Computed values

We ran DFT-r2SCAN on rhombohedral PbSnTe2 (space group R-3m) and found that its volume per atom is 33.7 Å3/atom.
When Cd3SiO5 (space group P4/nmm) is calculated with DFT-HSE06, the volume per atom is 13.0 Å3/atom.
When K4Bi2O5 (space group P-1) is calculated with r2SCAN+rVV10, the volume per atom is 20.1 Å3/atom.
When orthorhombic CsErCdTe3 (space group Cmcm) is calculated with DFT-r2SCAN, the volume per atom is 37.9 Å3/atom. In experiments on it, the volume is 36.59 Å³/atom (293 K, diffraction).